[vdW-DF2] B₄P₂AsSb [R3m, rhombohedral]: computed minimum direct energy gap = 1.706 eV
[LDA] K₂NaInP₂ [C2/c, monoclinic], neutral H interstitial defect, 24-site supercell, all Δμ = 0 relative to the elemental phases (remark: doubtful: it includes the strain energy of another functional's geometry): E_f = 0.78 eV
[r2SCAN] YFe₂BSi (100) [I4mm, tetragonal], slab thickness = 7.4 Å: magnetization M = 0.81 Bohr magnetons per atom
[r2SCAN] Sc₅GeS₅ (010) [C2/m, monoclinic], slab thickness = 7.8 Å: average distance from each atom to its closest neighbor = 2.549 Å, film thickness (nucleus to nucleus) = 5.750 Å, shortest nearest-neighbor distance = 2.494 Å
[r2SCAN] Ba₂CuZn (101̄1) [P6₃/mmc, hexagonal], slab thickness = 11.2 Å: average distance from each atom to its closest neighbor = 2.844 Å, film thickness (nucleus to nucleus) = 11.08 Å, shortest nearest-neighbor distance = 2.493 Å
[r2SCAN+rVV10] ZrSn₂PtSe₈ [C2, monoclinic], freestanding sheet, number of layers: 1: cleavage energy = 0.30 J m-2
[PBEsol] YAgS₂ (100) [C2/m, monoclinic], slab thickness = 13.0 Å: E_vac − E_CBM = 3.17 eV
[HSE06] ordered Mg₀.₅Hg₀.₅Te [I4̄2d, tetragonal]: computed minimum direct energy gap = 1.571 eV, directionally averaged hole effective mass (harmonic mean) = 0.267 m_0
[r2SCAN+SOC] SrRh2As2 [I4/mmm]: density of states within about 0.2 eV of the Fermi energy = 0.647 states/eV per atom
[HSE06] CaPtGa₂ [Cmcm, orthorhombic] (remark: doubtful: it includes the strain energy of another functional's geometry): formation energy from the elements = -0.86 eV atom⁻¹
[PET-OMAD-S (machine-learned potential)] Nb₃Ga₂C [P4₁32, cubic]: v_L (polycrystal) = 6.081 km/s, transverse sound velocity v_t of the polycrystalline aggregate = 3.373 km/s, elastic Debye temperature θ_D = 459.6 K
[HSE06] diplatinum silicide [P31m, trigonal], substitutional Re impurity at the Pt site (4-fold site), 1 of 18 replaced: energy of substitution = 2.34 eV
[MACE-MPA-0 (machine-learned potential)] Sr₂ZnSbP [Ima2, orthorhombic]: bulk modulus B_0 = 40 GPa
[vdW-DF2] La₂Pd₂Au₃ [C2/m, monoclinic], neutral B interstitial defect, 28-site supercell: density of states within about 0.4 eV of the Fermi energy = 0.526 states/eV per atom
[DD-RSH-CAM] In2Al3P2As3 [Imm2]: computed largest gap near E_F = 1.783 eV, computed highest occupied to lowest unoccupied eigenvalue gap = 1.783 eV
[PBEsol] Y₂SiGeO₇ [P4₃, tetragonal]: bulk modulus B_0 = 147 GPa
[HSE06] cadmium telluride, substitutional Pb impurity at the Cd site, 1 of 16 replaced (remark: doubtful: it includes the strain energy of another functional's geometry): energy of substitution = 0.94 eV
[LDA] Hf₂NiGe₂ (010) [C2/m, monoclinic], slab thickness = 3.9 Å: work function Φ = 4.46 eV
[r2SCAN] YIr₂P₂ (100) [P4/nmm, tetragonal], slab thickness = 6.1 Å: work function Φ = 4.20 eV
[r2SCAN] LaScHfPt₂ [F222, orthorhombic]: bulk modulus B_0 = 113 GPa
[r2SCAN] digallium pentatelluride [I4/m, tetragonal]: computed minimum direct energy gap = 1.338 eV; vs expt.: Ga2Te5 (I4/m): smallest direct gap = 1.36 eV (film, optical absorption corrected for scattering)
[vdW-DF2] Li₃RuO₄ [P2/c, monoclinic]: maximum local spin moment = 1.709 μB
[r2SCAN+SOC] HfAuCuIn (110) [F4̄3m, cubic], slab thickness = 4.6 Å: work function Φ = 4.23 eV
[PBEsol] CrMnNi₄ [Amm2, orthorhombic] (remark: doubtful): density of states within about 0.4 eV of the Fermi energy = 1.375 states/eV per atom, spin polarisation of the electronic states near the Fermi level = 0.25 %, maximum local spin moment = 1.842 μB